First-principles data

| Compound | Symmetry | Case | Method | Remark | Result | lab value |
|---|---|---|---|---|---|---|
| niobium (Nb) | - | (110)-cut slab, about 12 Å thick, with Ni for the outermost Nb | PBE | - | density of states within about 0.2 eV of the Fermi energy 1.269 states/eV per atom | - |
| Rh₂CdPbGe₂ | No. 8 | - | PBE | - | mean interatomic distance between lead and its 15 nearest neighbouring atoms 3.198 angstrom; mean interatomic distance between germanium and its 15 nearest neighbouring atoms 3.178 angstrom | - |
| Sc₃AlO₆ | No. 146 | - | PBEsol | - | calculated band gap Eg 4.39 eV | - |
| anti-CdCl2-type diyttrium carbide | - | - | LDA | - | volume 21.5 Å3/atom | volume = 22.71 Å³/atom (diffraction) |
| ZnSc₂O₄ | No. 160 | - | mBJ | - | calculated band gap Eg 4.60 eV | - |
| MgAgN | No. 62 | (010)-oriented surface, 5.4 Å film | RPBE | doubtful | density of states within about 0.2 eV of the Fermi energy 0.289 states/eV per atom | - |
| ordered ZnTe₀.₅Se₀.₂₅S₀.₂₅ | No. 111 | - | SCAN | - | directional harmonic mean hole mass ⟨1/mh*⟩⁻¹ 0.250 mₑ | - |
| aluminum tantalate (AlTaO₄) | No. 36 | - | r2SCAN | - | formation energy from the elements -2.95 eV atom⁻¹ | - |
| GeSb₂SeTe₃ | - | substitutional Pb impurity at the Sb site (PbSb) (site 2 of 2) in a sheet, under +1% of biaxial strain in its plane, 1 in 8 | MACE-MPA-0 (machine-learned potential) | - | substitution energy E_sub -0.39 eV | - |
| Li8HfO6 | R-3 | N substituting for O, 16.7% N | PBE | - | net spin magnetization integrated over the cell 1 μ_B; largest on-site spin moment 0.260 μ_B | - |
| Ag₆ZnSn | No. 25 | - | PBEsol | - | a 4.674 angstrom; b 5.827 angstrom; cell length c 5.012 angstrom | - |
| ordered Zr₀.₅Ti₀.₅C | No. 59 | - | PBEsol | - | density of states within about 0.2 eV of the Fermi energy 0.151 states/eV per atom | - |